1. Si4Ge3Sn (space group No. 156), antimony substituting for tin (SbSn), 1 in 4: GGA-PBEsol unit-cell parameter a 3.994 Å, lattice constant c 13.10 Å, average distance from the dopant site to its 4 nearest neighbors 2.580 Å, ΔV_atom/V_atom 0.025 %
2. LaZnSbO (space group No. 129), nitrogen substituting for oxygen (NO), 1 in 8: GGA-PBE unit-cell parameter a 4.235 Å, lattice constant c 9.851 Å, average distance from the dopant site to its 4 nearest neighbors 2.360 Å, ΔV_atom/V_atom 1.585 %
3. Sc3Al, (111) film, about 10 Å thick: GGA-PBEsol unit-cell parameter a 6.184 Å, avg. NN distance rNN 3.012 Å, thickness between the outermost atoms 7.646 Å
4. SnGe2SiO8 (space group No. 44): r²SCAN unit-cell parameter a 6.238 Å, length of lattice vector b 6.356 Å, lattice constant c 5.834 Å
5. Hf3Nb2Al3 (space group No. 193): GGA-PBEsol unit-cell parameter a 8.023 Å, lattice constant c 5.289 Å
6. VCoNiSi3 (space group R3m), Ti substituting for V, 1 in 4: GGA-PBEsol unit-cell parameter a 3.783 Å, lattice constant c 18.91 Å, average distance from the dopant site to its 4 nearest neighbors 2.359 Å, ΔV_atom/V_atom 0.995 %
7. rock-salt cadmium(II) oxide, chromium substituting for cadmium (CrCd), 25% Cr: GGA-PBEsol unit-cell parameter a 4.615 Å, average distance from the dopant site to its 6 nearest neighbors 2.308 Å, ΔV_atom/V_atom -4.482 %
8. Cs2FI (space group No. 127): GGA-PBEsol unit-cell parameter a 8.704 Å, lattice constant c 4.141 Å, density 4.358 g/cm3, avg. NN distance rNN 3.101 Å, minimum distance between any two atoms 2.841 Å
9. Tl2Ga2SSe3 (space group No. 156), phosphorus substituting for selenium (PSe) (site 2 of 3), 16.7% P: PBE+D3(BJ) unit-cell parameter a 3.915 Å, lattice constant c 15.90 Å, average distance from the dopant site to its 3 nearest neighbors 2.332 Å, ΔV_atom/V_atom -1.662 %
10. M'-yttrium tantalate: GGA-PBE unit-cell parameter a 5.147 Å, length of lattice vector b 5.534 Å, lattice constant c 5.333 Å, density 7.346 g/cm3, avg. NN distance rNN 1.990 Å, conventional unit cell angle β 96.53 °; vs observed: a = 5.109, c = 5.296 Å (powder, synchrotron X-ray diffraction, on the paper's own axes); YTaO4 (M' monoclinic, P2/c): density = 7.55 g/cm³ (lightly doped phosphor)
11. IrCo2Ni3Al6 (space group No. 139): GGA-PBE unit-cell parameter a 4.064 Å, lattice constant c 17.86 Å
12. Ga6P2As3Sb (space group No. 8): r²SCAN unit-cell parameter a 14.89 Å, length of lattice vector b 3.999 Å, lattice constant c 9.567 Å, density 5.014 g/cm3, avg. NN distance rNN 2.419 Å, conventional unit cell angle β 105.9 °
13. tantalum monocarbide (TaC) (space group No. 186), boron substituting for carbon (BC) (site 1 of 2), 1 in 16: r²SCAN unit-cell parameter a 3.421 Å, lattice constant c 11.08 Å, average distance from the dopant site to its 4 nearest neighbors 2.128 Å, ΔV_atom/V_atom 0.615 %
14. GaAl2P3 (space group No. 156): GGA-PBEsol unit-cell parameter a 3.861 Å, lattice constant c 9.455 Å, density 2.946 g/cm3, avg. NN distance rNN 2.363 Å, minimum distance between any two atoms 2.359 Å
15. ZrWTi2C4 (space group No. 166): GGA-PBEsol unit-cell parameter a 3.108 Å, lattice constant c 30.52 Å, density 8.171 g/cm3, avg. NN distance rNN 2.181 Å, minimum distance between any two atoms 2.162 Å
16. rock-salt cesium chloride (space group No. 225), potassium substituting for cesium (KCs), 1 in 16: r²SCAN unit-cell parameter a 6.969 Å, average distance from the dopant site to its 6 nearest neighbors 3.320 Å, ΔV_atom/V_atom -1.663 %
17. Ba2YNbO6 (space group Fm-3m): GGA-PBE unit-cell parameter a 8.515 Å, density 5.943 g/cm3, avg. NN distance rNN 2.234 Å, minimum distance between any two atoms 2.009 Å; vs observed: a = 8.432 Å (diffraction), density = 6.11 g/cm³
18. HfGe2SiO8 (space group No. 65): GGA-PBEsol unit-cell parameter a 6.223 Å, length of lattice vector b 6.394 Å, lattice constant c 5.880 Å
19. MgZn4S5 (space group No. 160): DFT-LDA unit-cell parameter a 3.786 Å, lattice constant c 46.57 Å
20. In4P3As (space group No. 121), germanium substituting for phosphorus (GeP) (site 1 of 2), 1 in 12: r²SCAN unit-cell parameter a 5.938 Å, lattice constant c 12.06 Å, average distance from the dopant site to its 4 nearest neighbors 2.613 Å, ΔV_atom/V_atom 0.735 %
21. half-Heusler ZrCoBi, iron substituting for cobalt (FeCo), 12.5% Fe: GGA-PBEsol unit-cell parameter a 6.147 Å, average distance from the dopant site to its 8 nearest neighbors 2.660 Å, ΔV_atom/V_atom 0.320 %
22. SrMg2Bi2 (space group P-3m1): GGA-PBE unit-cell parameter a 4.851 Å, lattice constant c 8.022 Å, density 5.630 g/cm3, avg. NN distance rNN 3.065 Å, minimum distance between any two atoms 2.966 Å
23. Zn3SSeTe (space group P3m1), Br substituting for Se (site 1 of 2), 1 in 6: r²SCAN unit-cell parameter a 4.082 Å, lattice constant c 19.93 Å, average distance from the dopant site to its 4 nearest neighbors 2.696 Å, ΔV_atom/V_atom 1.903 %
24. InAlPAs (space group No. 160), germanium substituting for phosphorus (GeP), under +3% of biaxial strain in the (0001) plane (on the ordered crystal's own axes), 1 in 7: GGA-PBEsol unit-cell parameter a 4.195 Å, lattice constant c 19.82 Å, average distance from the dopant site to its 4 nearest neighbors 2.556 Å, ΔV_atom/V_atom 0.433 %